Calculated properties

compound & space group & system & method & remark & result & experiment \\
\hline
KNaMg$_{2}$As$_{2}$ & No. 99 & +3% equibiaxial strain in (100), other strain components zero & DFT (PBEsol) & - & ⟨d$_{NN}$⟩ 2.919 Å; minimum distance from Mg to its nearest neighbors 2.694 Å; distance from magnesium to the furthest atom in its first coordination sphere 2.757 Å & - \\
monoclinic aluminum orthoniobate & No. 12 & +5.4% shear deformation between [001] and [010] & HSE06@PBE & - & theoretical direct gap E$_{g}$,dir 5.936 eV & - \\
isoferroplatinum (Pt$_{3}$Fe) & - & - & PW91 & not the ground state; without LO-TO splitting & highest phonon wavenumber at q = 0 (without LO–TO splitting) 169 cm-1 & - \\
NaOH & P4/nmm & - & DFT (PBE) & - & formation enthalpy -1.31 eV atom⁻¹ & NaOH (α, Cmcm): formation enthalpy -426.6 kJ/mol (298 K) \\
CsRbSr$_{2}$I$_{6}$ & No. 123 & - & SevenNet-l3i5 (machine-learned potential) & - & mean atomic volume 53.7 Å³ per atom & - \\
B1 carborundum & - & - & SevenNet-0 (machine-learned potential) & - & mean atomic volume 8.3 Å³ per atom & SiC (R3m): volume 10.36 Å³/atom (diffraction) \\
spinel ZnGa2O4 & Fd-3m & - & DFT (PBEsol) & - & mean atomic volume 10.4 Å³ per atom & - \\
Sn$_{2}$Ge$_{3}$ & No. 8 & (001) biaxial strain, ε = +2.25% & DFT-LDA & - & theoretical VBM–CBM gap 0.00 eV & - \\
MgZn$_{3}$O$_{4}$ & No. 121 & (001) biaxial strain, ε = -1.5% & HSE06@PBE & - & theoretical direct gap E$_{g}$,dir 2.983 eV & Mg0.25Zn0.75O (alloy, wurtzite, P63mc): band gap 3.8 eV (film, 300 K, optical absorption) \\
Mn$_{2}$PI & No. 187 & - & PET-OMat-S (machine-learned potential) & not the ground state; without LO-TO splitting & highest phonon wavenumber at q = 0 (without LO–TO splitting) 269 cm-1 & - \\
ScNbCl$_{8}$ & No. 3 & - & PBE+D3(BJ) & - & compression modulus 12 GPa & - \\
Nb$_{6}$InPb & No. 200 & - & PET-OMAD-S (machine-learned potential) & - & mean atomic volume 18.5 Å³ per atom & - \\
cesium hexafluorotitanate(IV) & No. 164 & (0001) biaxial strain, ε = -1.5% & PBE0 & - & theoretical direct gap E$_{g}$,dir 7.951 eV & - \\
Pb$_{11}$Bi & No. 25 & +1.6% strain along [001], no Poisson relaxation & DFT (PBEsol) & doubtful: the k-mesh, or the interpolation on it, may be too coarse & ⟨d$_{NN}$⟩ 3.469 Å; minimum distance from Bi to its nearest neighbors 3.478 Å; distance from bismuth to the furthest atom in its first coordination sphere 3.579 Å & - \\
WSnS4 & Cmmm & - & DFT (PBEsol) & - & mean atomic volume 20.9 Å³ per atom & - \\
Fe$_{2}$Ni$_{3}$ & No. 166 & +1.5% equibiaxial strain in (0001), other strain components zero & DFT (PBE) & - & electronic DOS in a window of about ±0.2 eV centered on the Fermi energy 1.139 states/eV per atom; spin polarization P close to the Fermi level -69.89 %; maximum spin magnetic moment on a single atom 2.566 μ_B & - \\